First-principles data

Crystal, Symmetry, Case, Functional, "Calculated direct gap E_g,dir [eV]", lab value
Ar (argon), No. 194, at p = 8 GPa, B3PW91, 11.60, Ar (Fm-3m) at ambient pressure: band gap 14.2 eV (exciton series limit in absorption and reflection)
ilmenite-type zinc metagermanate, -, -, LDA, 2.707, -